When ZnCu₇ (P2/m, no. 10) is calculated with GFN1-xTB (tight binding), the Voigt–Reuss–Hill shear modulus is 9.96 GPa and the Hill-averaged Young's modulus is 28.12 GPa.
When PZT 50/50 (Pmm2, no. 25) (at 5 GPa) is calculated with rev-vdW-DF2, the theoretical bandgap is 2.24 eV.
When WCoP (Pnma, no. 62) (+3% biaxial strain in the (001) plane, other dimensions held) is calculated with PBE, the ⟨dNN⟩ is 2.277 Å, the shortest W–neighbor distance in the first coordination shell is 2.388 Å and the d_max from W to its first coordination shell is 3.192 Å.
We ran PET-OMat-S (machine-learned potential) on silica (Cc, no. 9) and found that its cell volume per atom is 15.7 Å³ per atom. When it is measured, the volume is 14.65 Å³/atom (diffraction).
We ran LDA on Cd2SSe (R3m) and found that its elastic stiffness c33 is 97.36 GPa, its elastic stiffness c44 is 14.54 GPa, its polycrystalline Poisson's ratio ν (Hill average) is 0.375, its isotropic aggregate VP is 3.962 km/s, its transverse sound velocity vt of the polycrystalline aggregate is 1.774 km/s and its ΘD (elastic) is 202.0 K.
We ran PBE on CaZrAs2 (R-3m) and found that its DOS within ~0.2 eV of EF is 0.169 states/eV per atom and its average band velocity magnitude at EF is 5.824 10⁵ m/s.
We ran r2SCAN on PtRbCsI₆ (F4̄3m, no. 216) and found that its cell volume per atom is 41.9 Å³ per atom.
We ran PBE on Si₂Sb₂O (I4/mmm, no. 139) and found that its lattice parameter a is 5.135 Å, its unit cell dimension c is 10.37 Å, its crystallographic density Dx is 3.835 g/cc and its ⟨dNN⟩ is 2.081 Å.
When ZrCu (R3̄m, no. 166) is calculated with revPBE, the formation enthalpy is 0.19 eV per atom.
We ran GW (G0W0@PBE) on wurtzite AlAs (P63mc) (+1% biaxial strain in the (0001) plane) and found that its theoretical direct gap Eg,dir is 2.280 eV. Experiment gives unstrained AlAs (cubic, F-43m) a smallest direct gap of 2.95 eV.
When antimony sulfoiodide (P2₁/m, no. 11) (-1.5% uniaxial strain along [100]) is calculated with PBE+D3(BJ), the cell volume per atom is 31.4 Å³ per atom. In the lab, unstrained SbSI (Pnma) shows a volume of 29.73 Å³/atom (diffraction).
When rutile-type tungsten dioxide (+2.4% biaxial strain in the (001) plane, other dimensions held) is calculated with PBEsol (remark: doubtful), the DOS within ~0.2 eV of EF is 0.247 states/eV per atom and the E(ε) − E(0) is 29.10 meV/atom.